First-principles data

SrZrO2Se (P4mm) was studied in DFT (PBEsol), where its zero-frequency electronic refractive index (directional average) equals 2.298 and its n_e − n_o equals 0.219.
Within PET-OMat-S (machine-learned potential), Ba4SrTe5 (R-3m) is found to have a cell volume per atom of 43.2 Å^3/atom.
InGa6As7 (R3m) (on the lattice of InGa6P7) was studied in optPBE-vdW, where its calculated E_g equals 0.65 eV.
Sc2AlSiGe (Imm2) was studied in DFT (PBEsol), where its elastic Debye temperature θ_D equals 504.0 K.
CaMg3Se4 (Cm) was studied in DFT (r2SCAN), where its softest optical mode frequency at q = 0 (negative if unstable) equals 43.94 cm⁻¹, its average high-frequency dielectric constant equals 4.140 and its zero-frequency electronic refractive index (directional average) equals 2.035.
Within DFT (r2SCAN), Ba2OTe (P4/nmm) (applied [001]–[100] shear of +3%) is found to have an avg. NN distance r_NN of 2.788 Å, a shortest O nearest-neighbour distance of 2.444 Å and a largest O–ligand distance in the first coordination shell of 2.715 Å.
Within DFT (r2SCAN), B8 magnesium telluride (applied [1-100]–[11-20] shear of +1.5%) is found to have an avg. NN distance r_NN of 2.963 Å, a shortest Mg nearest-neighbour distance of 2.963 Å and a largest Mg–ligand distance in the first coordination shell of 2.986 Å.
aluminum antimonide (AlSb) (P63/mmc) was studied in DFT-LDA (remark: without LO-TO splitting), where its ω_max(Γ) equals 269 cm⁻¹. In experiments on AlSb (F-43m), the highest zone-centre phonon is 319 cm⁻¹ (infrared reststrahlen reflectivity).
SrLuCuSe2S (Cmc21) was studied in PET-OMAD-S (machine-learned potential), where its isotropic shear modulus μ (Hill approximation) equals 28.57 GPa, its VRH-averaged elastic modulus E equals 72.26 GPa, its maximum phonon frequency at Γ (simulation cell) equals 272.0 cm⁻¹, its formation energy referenced to the Cmcm phases of SrLuCuSe3 and SrLuCuS3 equals 3.957 meV/atom, its VRH Poisson's ratio equals 0.265 and its speed of sound (longitudinal, polycrystalline) equals 3.737 km/s.
Li2Ta2SeS3 (P3m1) (-0.75% strain applied along the [1-100] axis) was studied in AM05, where its calculated E_g equals 0.68 eV.
Within PET-OMat-S (machine-learned potential), Hf2AlC MAX phase (P63/mmc) is found to have a ΔH_f of -0.73 eV/atom.
Within DFT (PBEsol), YSc2In3S6 (C2/m) (using the YSc2In3Se6 cell parameters) (remark: without LO-TO splitting) is found to have an ω_max(Γ) of 261 cm⁻¹.
Within DFT (PBEsol), Ta3Ti2CN4 (P3m1) (remark: without LO-TO splitting) is found to have an ω_max(Γ) of 675 cm⁻¹.
Within LDA+SOC, BaSr3O4 (Pm-3m) (+2% biaxial strain in the (001) plane, other dimensions held) (remark: without LO-TO splitting) is found to have an ω_max(Γ) of 303 cm⁻¹.
InAl2PAs2 (I-4m2) (-3% uniaxial strain along [110]) was studied in DFT (PBEsol), where its strain energy per atom equals 4.273 meV/atom and its σ (uniaxial, tension positive) equals -1.845 GPa.
Within GLLB-SC, Zn3PI3 (Pm) is found to have a harmonic average of the effective mass of holes over crystal directions of 0.445 m_0.